Simulation summary

At the HISS level, WC-type ZrSe [P-6m2] shows a V/N of 19.7 Å³ per atom.
At the PET-OMat-S (machine-learned potential) level, trigonal Y₂Pt₃NiAl₂ [P3m1] shows a lowest q = 0 optical phonon frequency ν_opt (minus sign if imaginary) of 63.59 1/cm.
At the MACE-MPA-0 (machine-learned potential) level, K2InGaH4 [Amm2] shows a heat of formation of -0.21 eV per atom.
According to DFT-PBEsol, tetragonal Sc₂HfSnC [P4/mmm] has a bulk modulus B of 124 GPa.
According to PET-OMat-S (machine-learned potential), rhombohedral LaScCS [R3m] (remark: without LO-TO splitting) has a top zone-centre optical mode of 460 1/cm.
At the r2SCAN-L level, monoclinic Sn₂TiSe₄S₂ [C2/m] shows a density of states within about 0.2 eV of the Fermi energy of 0.120 states/eV per atom.
According to WC, monoclinic Cd₂MgHg₂ZnS₆ [Cm] has a V/N of 24.1 Å³ per atom.
According to PBEsol+D3(BJ), tetragonal CuIn₄AlS₈ [P4̄2m] (remark: doubtful: it includes the strain energy of another functional's geometry) has a heat of formation of -0.68 eV per atom.
According to PET-OMat-S (machine-learned potential), tetragonal Pt₂Al₃ [I4/mmm] (remark: without LO-TO splitting) has a top zone-centre optical mode of 395 1/cm.
According to r2SCAN+SOC, tetragonal Gd₂YAg₂Al [I4mm] has a magnetization M of 2.44 Bohr magnetons per atom.
According to mBEEF, SrMgAl4 [P6/mmm] (-1% uniaxial strain along [11-20]) has a density of states within about 0.2 eV of the Fermi energy of 0.399 states/eV per atom.
According to DFT-r2SCAN, orthorhombic Ti₃Zn₂Cd [Cmmm] (fixed Ti₃Zn₂Ga cell) (remark: without LO-TO splitting) has a top zone-centre optical mode of 287 1/cm.
At the rVV10 level, Zr2SnSe3Te3 [P3m1] shows a V/N of 29.6 Å³ per atom.
According to DFT-HSE06, monoclinic In₃Al₂As₂NP₂ [Cm] has a V/N of 21.8 Å³ per atom.
According to DFT-PBEsol, SrMoF6 [R-3] (remark: without LO-TO splitting) has a top zone-centre optical mode of 633 1/cm.
At the r2SCAN+D3(BJ) level, monoclinic SiO₂ (silica) [Cc] (remark: doubtful: it includes the strain energy of another functional's geometry) shows a heat of formation of -3.02 eV per atom. Experiment gives it a formation enthalpy of -907.4 kJ/mol (298.15 K, assessed thermochemical data).